Simulation summary

TiMo₃CN₃ (P3m1) by LAK (remark: doubtful: it includes the strain energy of another functional's geometry) → energy of formation -0.49 eV per atom
monoclinic KO₃Cl by RPBE (remark: without LO-TO splitting) → top optical phonon 929 cm⁻¹ [observed: highest zone-centre phonon 982 cm⁻¹ (Raman)]